DFT results

| Formula | Symmetry | System | measured | Functional | Remark | Result |
|---|---|---|---|---|---|---|
| orthorhombic germanium(II) selenide | - | atomically thin sheet, 3 ML | GeSe (Pnma): smallest direct gap = 1.52 eV (nanostructure, 4 layers, diffuse reflectance) | HSE06@PBE | - | theoretical minimum direct energy gap 1.559 eV |
| alpha-gallium sesquioxide(0001) | R-3c | thickness t = 9.0 Å | Ga2O3 (β): electron affinity = 4 eV (bulk) | DFT-r2SCAN | - | electron affinity χ 3.54 eV |
| MnCoGe(11-20) | P63/mmc | thickness t = 6.0 Å | - | DFT-PBEsol | - | mean NN distance 2.405 Å; extent of the slab's atomic coordinates along the surface normal 4.380 Å; minimum interatomic distance 2.328 Å |
| diantimony triselenide (Sb2Se3) | - | atomically thin sheet | - | DFT-r2SCAN | - | electron affinity χ 4.24 eV |
| TaWN2(100) | Imm2 | thickness t = 5.8 Å | - | DFT-r2SCAN | - | mean NN distance 2.098 Å; extent of the slab's atomic coordinates along the surface normal 4.200 Å; minimum interatomic distance 2.054 Å |
| Os2Ru2GeSn3 | P1 | - | - | MACE-MPA-0 (machine-learned potential) | - | formation energy per atom 0.08 eV/atom |
| GeSi2N4 | P21/m | - | - | DFT-HSE06 | - | theoretical largest spacing between adjacent energy levels near the Fermi level 5.496 eV; theoretical energy gap between occupied and unoccupied states 5.496 eV |
| Ta3TiC4 | C2/m | S substituting for C (next to 5 Ta and 1 Ti), 12.5% S | - | DFT-PBEsol | - | average DOS within approximately ±0.4 eV of the Fermi level 0.286 states/eV per atom |
| orthorhombic silver indium disulfide | - | Br on the S site (Br(S)) (site 2 of 2), on 1 of 16 sublattice sites | undoped AgInS2 (orthorhombic, Pna21): band gap = 1.96 eV (single crystal) | DFT-r2SCAN | - | theoretical largest spacing between adjacent energy levels near the Fermi level 0.863 eV; theoretical energy gap between occupied and unoccupied states 0.000 eV |
| RhCo | P-6m2 | - | - | PET-OMat-S (machine-learned potential) | - | V/N 12.7 Å³ per atom |
| CrGaS2Br2 | Pmm2 | atomically thin sheet, 1L nanosheet | - | DFT (LDA) | - | electron affinity χ 5.71 eV |
| SiGe | Ama2 | (100) surface, 7.8 Å film, hydrogen-capped | - | DFT-r2SCAN | - | valence band maximum below the vacuum level 4.71 eV |
| zinc-blende aluminium arsenide(110) | F-43m | thickness t = 10.1 Å | - | DFT-r2SCAN | doubtful: it includes the strain energy of another functional's geometry | surface energy per unit area 0.86 J/m2 |
| ordered Ge0.1Si0.9 | Cm | neutral missing Si atom (V(Si)) (site 1 of 9), Ge-rich environment, 30 atoms per supercell | - | SevenNet-0 (machine-learned potential) | - | E_f 1.36 eV |
| PbSi5 | P3m1 | - | - | PET-OMAD-S (machine-learned potential) | - | V/N 22.8 Å³ per atom |
| In2O3 | Pbcn | - | In2O3 (R-3c): volume = 12.61 Å³/atom (diffraction) | MACE-MPA-0+D3(BJ) (machine-learned potential) | - | V/N 12.6 Å³ per atom |